Computed values

Formula	Space group	expt.	Functional	V/N [Å^3/atom]
ZnBe(SeO4)2	#81	-	DFT-r2SCAN	14.6
radium zirconium fluoride (RaZrF6)	#225	-	DFT-r2SCAN	25.9
scandium vanadium antimonide (Sc2V3Sb4)	#194	-	r2SCAN+rVV10	21.6
copper zinc oxide (Cu4ZnO3)	#14	-	DFT-r2SCAN	12.4
cobalt oxide (CoO)	#194	CoO (Fm-3m): volume = 9.71 Å³/atom (diffraction)	r2SCAN+U	9.7
Y2Zn2TaN5	P1	-	DFT-r2SCAN	13.3
Ag2Zn3SiAs4	#88	-	r2SCAN+rVV10	21.9
Zn2SnSiN4	P42/nnm	-	r2SCAN+rVV10	12.0
Sc4Mn	C2/m	-	DFT-r2SCAN	22.7
rubidium tantalum sulfide (RbTaS3)	#186	-	HSEsol	25.9
strontium vanadium oxide (Sr8V6O19)	#5	-	r2SCAN+U	12.8
hafnium silicide (HfSi6)	#31	-	DFT-r2SCAN	19.3